First-principles data

Within TASK, Ca4Al2Si2O11 (space group No. 5) is found to have a computed band gap of 6.92 eV.
Within r2SCAN, RbLi3(O2)2 (space group C2/m) is found to have a computed band gap of 2.64 eV.
Within HSE06, K2PdSi5S12 (space group No. 127) is found to have a computed band gap of 3.10 eV.
Nb4O9 (space group No. 83) was studied in HSE06, where its computed band gap equals 1.11 eV.
In4Sb3As (space group No. 215) was studied in HSE06, where its computed band gap equals 0.23 eV.
Within LDA, MAB phase Mo2AlB2 is found to have a computed band gap of 0.00 eV.
NaNbO2 (space group P63/mmc) was studied in HSE06, where its computed band gap equals 2.27 eV.
Cu3MoAsSe3 (space group No. 160) was studied in HSE06, where its computed band gap equals 1.27 eV.
Nb2WO8 (space group No. 59) was studied in HSE06, where its computed band gap equals 3.13 eV.
NbKrF7 (space group No. 14) was studied in DD-RSH-CAM with spin-orbit coupling, where its computed band gap equals 9.21 eV.
Within r2SCANh, Sr11Sb4Te5 (space group No. 9) is found to have a computed band gap of 2.28 eV.
NdInSbN (space group No. 186) was studied in HSE06 (remark: 4f levels left out), where its computed band gap equals 1.10 eV.
Within HSE06, HfAl8C7 (space group No. 166) is found to have a computed band gap of 0.00 eV.
Within vdW-DF-cx, GeSb4Se7 (space group No. 164) is found to have a computed band gap of 0.00 eV.
Ba2NF (space group No. 166) was studied in HSE06, where its computed band gap equals 1.85 eV.
LiLaMo6Se6S2 (space group No. 1) was studied in HSE06, where its computed band gap equals 1.42 eV.
Within r2SCAN, Ti2NF2 MXene is found to have a computed band gap of 0.00 eV.
Within DD-r2SCANH with spin-orbit coupling, LiSr2AlAs2Se (space group P2/m) is found to have a computed band gap of 1.81 eV.
Within HSE06, La2(CO3)3 (space group No. 167) is found to have a computed band gap of 6.24 eV.
KSn2I4Br (space group Cmcm) was studied in r2SCANh, where its computed band gap equals 1.94 eV.
Within HSE06, cadmium thioaluminate (space group No. 121) is found to have a computed band gap of 3.68 eV. In the lab, CdAl2S4 (I-4) shows a band gap of 3.82 eV (single crystal, 295 K, transmittance and reflectance).
Within r2SCAN, Zr2BN (space group No. 63) is found to have a computed band gap of 0.00 eV.
Within r2SCAN, Na3PtO4 (space group No. 87) is found to have a computed band gap of 0.94 eV.
Within HSE06, Pt14IrMoS16 (space group No. 8) is found to have a computed band gap of 1.34 eV.